HSE06 predicts that GaCa4Sb (P4/mmm) has a computed energy gap of 0.00 eV.
HSE06 predicts that TaNO (C2/m) has a computed energy gap of 3.36 eV. In experiments on it, the optical gap is 2.15 eV (roughly, at an unstated temperature).
HSEsol predicts that GaPd (Pm-3m) has a computed energy gap of 0.00 eV.
DD-RSH-CAM predicts that GeBi2Te4 (R-3m) has a computed energy gap of 0.80 eV. In the lab, GeBi2Te4 (R-3m) shows a band gap of 0.19 eV (trigonal).
TPSSh gives CuPt-ordered Ga2PAs (+0.5% biaxial strain in the (0001) plane) a computed energy gap of 1.70 eV. Measurements on unstrained GaP0.5As0.5 (alloy, F-43m) find a band gap of 2.05 eV.
PBEsol predicts that AgPS (Pnma) (at 4.5 GPa) has a computed energy gap of 0.00 eV.
MGGAC predicts that spinel Si3N4 has a computed energy gap of 4.52 eV. In the lab, it shows a band gap of 4.8 eV (cubic spinel, powder, soft X-ray absorption and emission spectroscopy).
r2SCAN predicts that Ga3P2Sb (Cm) (on the lattice of Ga3As2Sb) has a computed energy gap of 0.00 eV. In experiments on Ga3P2Sb (alloy, F-43m), the band gap is 1.7 eV (film, spectroscopic ellipsometry).